C5H11Cl3GaN (P-1): calculated and measured properties

Volume: calculated: r²SCAN+rVV10 11.53 Å³/atom | lab: 12.06 Å³/atom (123 K, diffraction)